Computed values

MACE-MPA-0 (machine-learned potential) predicts that trigonal intermetallic Co<sub>2</sub>PtNi<sub>9</sub> (P-3m1) has an atomic volume of 11 Å³ per atom. MACE-MPA-0 (machine-learned potential) gives trigonal lead bismuth oxide PbBi<sub>2</sub>O<sub>6</sub> (P-31m) an atomic volume of 17 Å³ per atom. r2SCAN+rVV10 gives Ti2Cr (I4/mmm) an atomic volume of 15 Å³ per atom. PBEsol gives monoclinic La<sub>4</sub>Ni<sub>3</sub>Pt<sub>3</sub>Mn<sub>2</sub>Si<sub>8</sub> (C2) an atomic volume of 17 Å³ per atom. PBEsol predicts that Mg3CdTi4N8 (P1) has an atomic volume of 13 Å³ per atom. LDA gives TaNb3Mo4 (P2/m) an atomic volume of 16 Å³ per atom. HSE06 predicts that cubic cesium cobalt hydride Cs<sub>3</sub>CoH<sub>6</sub> (Fm-3m) has an atomic volume of 18 Å³ per atom. PBEsol predicts that trigonal intermetallic Sc<sub>3</sub>AgAu<sub>2</sub>Al<sub>3</sub> (P31c) has an atomic volume of 18 Å³ per atom. PET-OMat-S (machine-learned potential) gives tetragonal intermetallic AuAg<sub>2</sub>In (I4/mmm) an atomic volume of 19 Å³ per atom. PBEsol predicts that monoclinic cadmium magnesium zinc oxide Cd<sub>2</sub>MgZn<sub>3</sub>O<sub>6</sub> (Cm) has an atomic volume of 13 Å³ per atom. r2SCAN gives Zr6AlGaSe2 (Amm2) an atomic volume of 21 Å³ per atom. r2SCAN predicts that monoclinic Cd<sub>3</sub>Zn<sub>3</sub>Se<sub>5</sub>Te (Cm) has an atomic volume of 27 Å³ per atom. r2SCAN+D3(BJ) predicts that monoclinic ordered HfS<sub>1.6</sub>Se<sub>0.4</sub> (C2/m) has an atomic volume of 23 Å³ per atom. PET-MAD-S 1.6+D3(BJ) (machine-learned potential) gives monoclinic ordered Al<sub>0.625</sub>In<sub>0.125</sub>Ga<sub>0.25</sub>Te<sub>0.25</sub>Se<sub>0.75</sub> (Pm) an atomic volume of 27 Å³ per atom. HISS predicts that Zr6MnPb2 (P-62m) has an atomic volume of 22 Å³ per atom. r2SCAN predicts that tetragonal ScAgCrWO<sub>8</sub> (I-4m2) has an atomic volume of 13 Å³ per atom. PET-MAD-S 1.6 (machine-learned potential) gives LaZn2GaGe (Imm2) an atomic volume of 19 Å³ per atom. PBEsol predicts that monoclinic rubidium chromium iodide RbCrI<sub>3</sub> (C2/m) has an atomic volume of 36 Å³ per atom. In experiments on RbCrI3 (C2), the volume is 37.65 Å³/atom (diffraction). PBEsol gives triclinic Pb<sub>3</sub>TeSeBr<sub>2</sub> (P-1) an atomic volume of 35 Å³ per atom. HSE06 predicts that In2Al3P4Sb (R3m) has an atomic volume of 24 Å³ per atom. PBEsol predicts that triclinic Ni<sub>6</sub>Au<sub>2</sub>Sn<sub>4</sub>BiSb (P1) has an atomic volume of 17 Å³ per atom. r2SCAN predicts that trigonal lanthanum zirconium nickel germanide LaZrNi<sub>2</sub>Ge<sub>2</sub> (P-3m1) has an atomic volume of 18 Å³ per atom. r2SCAN predicts that orthorhombic cesium nickel sulfide Cs<sub>2</sub>Ni<sub>3</sub>S<sub>4</sub> (Fmmm) has an atomic volume of 25 Å³ per atom. PBEsol gives orthorhombic Al<sub>4</sub>CS<sub>4</sub> (Cmc2<sub>1</sub>) an atomic volume of 20 Å³ per atom.